First-principles data

- ScCl3 [R-3]: BLYP (remark: it relaxed far from the starting structure) lattice parameter a 6.617 Å, c 31.942 Å; vs experiment: a = 6.378, c = 17.79 Å (293 K, diffraction)
- tetragonal Ni3P: PBEsol lattice parameter a 8.844 Å, c 4.319 Å; vs experiment: a = 8.951, c = 4.386 Å (single crystal, 295 K, single-crystal X-ray diffraction)
- Ba4Ga4SnSe12 [P-42_1c, No. 114]: PBEsol lattice parameter a 13.621 Å, c 6.409 Å; vs experiment: a = 13.607, c = 6.51 Å (tetragonal)
- δ-NaAsSe2: BLYP lattice parameter a 6.099 Å, length of lattice vector b 25.981 Å, c 12.428 Å; vs experiment: a = 5.83, b = 24.27, c = 11.82 Å (diffraction, on the paper's own axes)
- Sr(OH)2 [Pnma, No. 62]: HSE06+D3 lattice parameter a 9.749 Å, length of lattice vector b 3.868 Å, c 5.966 Å
- monoclinic WO2 [P2_1/c, No. 14]: HSEsol lattice parameter a 5.507 Å, length of lattice vector b 4.883 Å, c 5.627 Å, β 121.00 deg; vs experiment: a = 4.86, c = 2.77 Å (distorted rutile, rutile-type subcell of distorted form, on the paper's own axes)
- Ru2VSi [Fm-3m, No. 225]: MS2 lattice parameter a 5.894 Å
- cubic MnV2O4: r²SCAN lattice parameter a 8.473 Å; vs experiment: a = 8.52 Å (cubic spinel, 298 K)
- RbCuZrS3 [Cmcm, No. 63]: r2SCAN+D3 lattice parameter a 3.744 Å, length of lattice vector b 14.507 Å, c 9.780 Å; vs experiment: a = 3.76 Å (single crystal, 293 K, single-crystal X-ray diffraction, on the paper's own axes)
- Fe2SiO4 [Pnma, No. 62]: r2SCANh lattice parameter a 10.422 Å, length of lattice vector b 6.058 Å, c 4.810 Å; vs experiment: a = 4.821, b = 10.479, c = 6.091 Å (olivine, 300 K, Pbnm setting, neutron powder diffraction, on the paper's own axes)
- zircon-type YbPO4: PBE0 lattice parameter a 6.844 Å, c 5.967 Å; vs experiment: a = 6.824, c = 5.98 Å (zircon)
- Lu5In3 [P6_3/mcm, No. 193]: r2SCAN0 lattice parameter a 8.830 Å, c 6.432 Å
- alpha-Ti [P63/mmc]: revPBE+D3 lattice parameter a 2.861 Å, c 4.535 Å; vs experiment: a = 2.95 Å (α, hexagonal)
- BiTeCl [P63mc]: AM05 (remark: it relaxed far from the starting structure) lattice parameter a 4.251 Å, c 18.156 Å; vs experiment: a = 4.245, c = 12.399 Å (hexagonal layered low-pressure phase, single crystal, single-crystal XRD)
- K2AgIn3Se6 [C2/c, No. 15]: optB88-vdW lattice parameter a 11.790 Å, length of lattice vector b 11.781 Å, c 21.442 Å, β 98.29 deg
- PrNi5 [P6/mmm]: OFR2 lattice parameter a 4.915 Å, c 3.912 Å; vs experiment: a = 4.968, c = 3.973 Å (D2d)